DFT results

YAg (R-3m, rhombohedral) was studied in LDA, where its V/N equals 22.0 Å^3/atom. Experiment gives YAg (Pm-3m) a volume of 23.70 Å³/atom (diffraction).
Au2Zn2In(100) surface (P4/mbm, tetragonal) (t_film = 11.7 Å) was studied in r²SCAN+SOC, where its electron work function equals 4.54 eV.
Within MACE-MPA-0 (machine-learned potential), Hf4GaGeC2 (P-6m2) is found to have a V/N of 16.2 Å^3/atom.
The Va(V) (q = 0) defect (site 3 of 3) in a sheet of WV3Se8 (36-site supercell) was studied in HSE12s (remark: doubtful: this k-mesh is coarse for a metal), where its electron work function equals 5.63 eV.
The Co(As) defect (site 1 of 2) in monoclinic As2Se3 (P21/c, monoclinic) (1/16 substitution) was studied in PET-OMat-S+D3(BJ) (machine-learned potential) (remark: doubtful: it relaxed to a cell whose proportions differ from the given one's by over 8%), where its ΔE_sub equals 0.91 eV.
The Ta(Pu) defect in SrPuO4 (R-3m, rhombohedral) (1/4 substitution) was studied in PBEsol, where its ΔE_sub equals 1.22 eV.
Within r2SCAN, Zr3C2O(010) surface (C2/m, monoclinic) (t_film = 14.7 Å) is found to have a mean nearest-neighbor separation of 2.252 Å, a distance between the top and bottom atomic planes of the slab of 13.15 Å and a shortest interatomic distance d_min of 2.182 Å.
Within HSE06, VMo2B2(101) surface (P4/mbm, tetragonal) (t_film = 6.9 Å) (remark: doubtful: it includes the strain energy of another functional's geometry) is found to have a surface energy σ of 3.88 J/m2.
The (11-20) surface of CaHgBr2 (R-3m) (4.1 Å film) was studied in r²SCAN+SOC, where its VBM depth below vacuum equals 6.01 eV.
CaPtP(11-20) surface (P-6m2, hexagonal) (t_film = 10.0 Å) was studied in v2-sregTM, where its electron work function equals 4.09 eV.
A neutral Se vacancy (site 1 of 5) in Ta2W2S3Se5 (P3m1) (48-atom cell, from the pure elements) was studied in optB88-vdW (remark: doubtful: it includes the strain energy of another functional's geometry), where its formation energy equals 3.16 eV.
The In(Co) defect in Mn2CoAl (F-43m, cubic) (1/8 substitution) was studied in PET-OMat-S (machine-learned potential), where its ΔE_sub equals 2.46 eV.
Within r2SCAN, Zn substituting for Al in In3Al2P5 (C2/m) (1 in 6) is found to have a ΔE_sub of 1.03 eV.
Within rev-vdW-DF2, SrAgO2 (P4/mmm) is found to have a density of states within about 0.4 eV of the Fermi energy of 0.165 states/eV per atom.
CaRuGa2(001) surface (Pnma, orthorhombic) (t_film = 8.8 Å) was studied in HSE06, where its electron work function equals 3.13 eV.
The Au(Ni) defect in Ti3Ni4Ge2Si2 (C2/m, monoclinic) (1/12 substitution) was studied in r²SCAN+rVV10 (remark: doubtful: it includes the strain energy of another functional's geometry), where its ΔE_sub equals 1.69 eV.
The (010) surface of monoclinic ScOF (P21/c) (7.7 Å film) was studied in r2SCAN, where its mean nearest-neighbor separation equals 2.006 Å, its distance between the top and bottom atomic planes of the slab equals 6.720 Å and its shortest interatomic distance d_min equals 1.873 Å.
Within N12-SX, the (110) surface of HgZnSe2 (I-42d) (4.2 Å film) is found to have a theoretical band gap of 2.53 eV.
The Cl(Cu) (q = 0) defect in H4CuBO4Cl (P4/n, tetragonal) (44-site supercell) was studied in HSE06 (remark: doubtful), where its theoretical highest occupied to lowest unoccupied eigenvalue gap equals 1.760 eV and its cell spin magnetic moment equals 4 μB.
Within PBEsol, a (100) thin film of TaNb8 (approx. thickness 10 Å, Cr instead of the outermost Nb) is found to have an electron work function of 3.84 eV.
Within HSE06, CoPt(001) surface (P4/nmm, tetragonal) (t_film = 14.4 Å) is found to have a theoretical band gap of 0.00 eV. In experiments on bulk CoPt (phase not stated), the band gap is 0 eV (metallic, no gap).
P substituting for N (next to 2 Mg and 4 Zr) in MgZr3N4 (I4/mmm) (1 in 20) was studied in PET-OMAD-S (machine-learned potential), where its ΔE_sub equals 3.23 eV.
Within HSE06, the Cd(In) defect (site 1 of 2) in ZnIn2GeO6 (R3, rhombohedral) (1/8 substitution) is found to have a cell spin magnetic moment of 1 μB.
SrRuSi3 (I4mm, tetragonal) was studied in PBEsol, where its density of states within about 0.4 eV of the Fermi energy equals 0.484 states/eV per atom.
TaAs2(110) surface (I4/mmm, tetragonal) (t_film = 9.6 Å) was studied in MS1, where its density of states within about 0.2 eV of the Fermi energy equals 0.330 states/eV per atom.
The Bi(Hg) defect (site 1 of 4) in ordered Mg0.125Cd0.375Hg0.5Te (Pm, monoclinic) (1/8 substitution) was studied in BEEF-vdW (remark: doubtful: it includes the strain energy of another functional's geometry), where its ΔE_sub equals 0.61 eV.
Within HSE06, the Al(In) defect (site 1 of 3) in ordered Sc0.2In0.6Ga0.2N (Imm2, orthorhombic) (1/15 substitution) is found to have a theoretical maximum bandgap in the neighbourhood of the Fermi energy of 1.486 eV and a theoretical highest occupied to lowest unoccupied eigenvalue gap of 1.486 eV.
Within HSE06, the Va(Rb) (q = 0) defect in RbGaPH (P3m1, trigonal) (36-site supercell) is found to have a theoretical maximum bandgap in the neighbourhood of the Fermi energy of 2.587 eV and a theoretical highest occupied to lowest unoccupied eigenvalue gap of 0.000 eV.
YPdBC(100) surface (P4/nmm, tetragonal) (t_film = 9.3 Å) was studied in r²SCAN+D3(BJ), where its surface energy σ equals 2.20 J/m2.
Within LC-ωPBE, the K(Sr) defect in CsSrCO3F (Amm2, orthorhombic) (1/4 substitution) is found to have a theoretical maximum bandgap in the neighbourhood of the Fermi energy of 6.974 eV, a theoretical highest occupied to lowest unoccupied eigenvalue gap of 3.489 eV, a cell spin magnetic moment of 1 μB and a largest atomic spin magnetic moment of 0.228 μB.
Within r2SCAN, the Au(Sn) (q = 0) defect (site 2 of 3) in AuCu5Sn3Bi3 (P3m1, trigonal) (36-site supercell) is found to have a mean outward NN displacement Δr around the defect of -0.012 Å and a maximum change in position of a host atom of 0.086 Å.
Ti3Ir2Pd (P4/mmm, tetragonal) was studied in PBEsol, where its density of states within about 0.4 eV of the Fermi energy equals 1.051 states/eV per atom.